DFT results

crystal & symmetry & method & volume [Å³/atom] & lab value \\
\hline
baddeleyite (zirconium oxide) & - & DFT-PBE & 12.0 & volume = 11.72 Å³/atom (diffraction) \\
orthorhombic AlHTe & Pca2$_1$, no. 29 & DFT-HSE06 & 27.3 & - \\